DFT results

* tetragonal magnesium tin nitride in I-42d: GGA-PBE Debye temperature from elastic wave velocities 474.6 K
* cubic nickel in Fm-3m: DFT-LDA Debye temperature from elastic wave velocities 528.2 K [measured: Debye temperature = 450 K (low-temperature value)]
* hexagonal BaAlSi in P-6m2: GGA-PBEsol Debye temperature from elastic wave velocities 344.2 K
* GeTi2O6 in C2: GGA-PBE Debye temperature from elastic wave velocities 295.6 K
* monoclinic scandium aluminate in C2/m: GGA-PBEsol Debye temperature from elastic wave velocities 695.0 K
* silicon-III: GGA-PBEsol (remark: doubtful) Debye temperature from elastic wave velocities 636.1 K [measured: Debye temperature = 517 K (polycrystal, calorimetric, low-temperature heat capacity)]
* cubic FeGa in Pm-3m: GGA-PBEsol Debye temperature from elastic wave velocities 468.6 K
* orthorhombic ordered W0.5Mo0.5 in Cmmm: PET-MAD-S 1.6 (machine-learned potential) Debye temperature from elastic wave velocities 364.0 K
* anti-Ruddlesden-Popper Sr4Sb2O in I4/mmm: GGA-PBEsol Debye temperature from elastic wave velocities 263.4 K
* tetragonal InGa2N3 in I-4m2: GGA-PBE Debye temperature from elastic wave velocities 500.7 K
* cubic cobalt in Fm-3m: GGA-PBE Debye temperature from elastic wave velocities 497.2 K [measured: Debye temperature = 410 K (cubic)]
* trigonal zinc silicon nitride in P3m1: GGA-PBEsol Debye temperature from elastic wave velocities 670.8 K